Computed values

compound & symmetry & functional & result & experiment \\
\hline
Co3PtSi4 & R3 & SevenNet-l3i5 (machine-learned potential) & elastic constant C44 41.26 GPa & - \\
Ni2In2SnSb (nickel indium tin antimonide) & P-4m2 & MACE-MPA-0 (machine-learned potential) & elastic constant C44 26.22 GPa & - \\
Hf2ZrS3Se3 & P3m1 & PET-MAD-S 1.6+D3(BJ) (machine-learned potential) & elastic constant C44 9.45 GPa; Poisson's ratio (Hill average) 0.216 & - \\
ordered Cd0.5Hg0.5S0.5Te0.5 & P4/mmm & PET-MAD-S 1.6 (machine-learned potential) & elastic constant C44 24.99 GPa & - \\
intermetallic Co3Cu3Sn2 & R-3m & MACE-MPA-0 (machine-learned potential) & elastic constant C44 33.15 GPa & - \\
InBAsSb & R3m & DFT-PBE & elastic constant C44 32.79 GPa; Poisson's ratio (Hill average) 0.251; Vickers hardness (empirical estimate) 5.544 GPa; longitudinal speed of sound in a polycrystal 4.433 km/s; transverse speed of sound in a polycrystal 2.556 km/s; elastic Debye temperature 293.7 K & - \\
Mg6SnO7 (magnesium tin oxide) & R-3m & MACE-MPA-0 (machine-learned potential) & elastic constant C44 28.93 GPa; Poisson's ratio (Hill average) 0.313; longitudinal speed of sound in a polycrystal 7.218 km/s; transverse speed of sound in a polycrystal 3.769 km/s; elastic Debye temperature 572.4 K & - \\
HgMnSeTe & P3m1 & MACE-MPA-0 (machine-learned potential) & elastic constant C44 11.77 GPa; Poisson's ratio (Hill average) 0.342; longitudinal speed of sound in a polycrystal 3.028 km/s; transverse speed of sound in a polycrystal 1.486 km/s; elastic Debye temperature 157.2 K & - \\
rocksalt titanium(III) nitride & - & DFT-r2SCAN & elastic constant C44 177.1 GPa; Poisson's ratio (Hill average) 0.227; longitudinal speed of sound in a polycrystal 10.25 km/s; transverse speed of sound in a polycrystal 6.093 km/s; elastic Debye temperature 947.1 K & C44 = 163 GPa (cubic), Poisson's ratio = 0.22, longitudinal speed of sound = 9.4 km/s (Brillouin scattering), transverse speed of sound = 5.72 km/s (Brillouin scattering), Debye temperature = 636 K (B1, calorimetric, computed per mole of metal atoms, not per mole of all atoms, low-temperature specific heat) \\
ScGaAl2O6 (scandium gallium aluminum oxide) & P-3m1 & MACE-MPA-0 (machine-learned potential) & elastic constant C44 127.9 GPa; Poisson's ratio (Hill average) 0.285; longitudinal speed of sound in a polycrystal 8.676 km/s; transverse speed of sound in a polycrystal 4.758 km/s; elastic Debye temperature 726.8 K & - \\
Mo2VN3 (molybdenum vanadium nitride) & P-6 & PET-OMat-S (machine-learned potential) & elastic constant C44 88.33 GPa & - \\
Ni4SeTe3 & P-6m2 & MACE-MPA-0 (machine-learned potential) & elastic constant C44 19.89 GPa; Poisson's ratio (Hill average) 0.379; longitudinal speed of sound in a polycrystal 4.083 km/s; transverse speed of sound in a polycrystal 1.803 km/s; elastic Debye temperature 231.3 K & - \\